Compound & Space group & Case & Theory & Remark & Highest Γ-point phonon frequency [cm-1] & expt. \\
\hline
MgCdTe2 & P-4m2 & +1.2% uniaxial strain along [001] & SevenNet-l3i5 (machine-learned potential) & without LO-TO splitting & 228 & - \\
Mo$_{2}$SeS$_{3}$ & - & 2D sheet, in-plane ε$_{xx}$ = ε$_{yy}$ = -1.6% & LDA & without LO-TO splitting & 468 & - \\
Cu$_{2}$NF & P-4m2, No. 115 & - & SevenNet-0 (machine-learned potential) & without LO-TO splitting & 559 & - \\
TiCs$_{2}$BrI$_{5}$ & I4mm, No. 107 & - & PET-OMAD-S (machine-learned potential) & without LO-TO splitting & 238 & - \\
NiAgZr$_{2}$ & P4/mmm, No. 123 & - & EAM (force field) & doubtful: it relaxed to a cell whose proportions differ from the given one's by over 8%; without LO-TO splitting & 224 & - \\
rutile-type vanadium difluoride & - & +0.5% (001) biaxial strain & PBE+U & without LO-TO splitting & 460 & - \\
cubic diamond (carbon) & - & - & PET-OMat-S (machine-learned potential) & without LO-TO splitting & 1245 & highest zone-centre phonon 1332 cm⁻¹ (diamond, single crystal, T2g, Raman) \\
SnPb2S3 & Immm & - & PET-MAD-S 1.6 (machine-learned potential) & without LO-TO splitting & 207 & - \\
MnHI & P6$_{3}$/mmc, No. 194 & - & SevenNet-0 (machine-learned potential) & without LO-TO splitting & 2060 & - \\
Zn$_{2}$Cd$_{2}$MgTe$_{5}$ & R3m, No. 160 & - & PBE+D3(BJ) & doubtful; without LO-TO splitting & 262 & - \\
PdPtCs$_{4}$F$_{12}$ & R-3m, No. 166 & - & PET-MAD-S 1.6 (machine-learned potential) & without LO-TO splitting & 609 & - \\
Hf$_{2}$SrBaS$_{6}$ & P-6m2, No. 187 & - & PET-OMAD-S (machine-learned potential) & without LO-TO splitting & 366 & - \\
AuNaTe & P6$_{3}$/mmc, No. 194 & +1% [0001] uniaxial strain & PBE+D3(BJ) & without LO-TO splitting & 154 & - \\
2H-copper(I) gallium oxide & - & +2% (0001) biaxial strain & PBE & without LO-TO splitting & 708 & unstrained CuGaO2 (rhombohedral delafossite, R-3m): highest zone-centre phonon 729 cm⁻¹ (Raman spectroscopy) \\
BaZrO$_{3}$ (barium zirconium oxide) & P4mm, No. 99 & under 8 GPa & AM05 & without LO-TO splitting & 562 & BaZrO3 (cubic perovskite, Pm-3m) at ambient pressure: highest zone-centre phonon 516 cm⁻¹ (single crystal, infrared reflectivity with Kramers-Kronig analysis) \\
K2NiF4-type MoSr$_{2}$O$_{4}$ & - & - & r2SCAN & without LO-TO splitting & 685 & - \\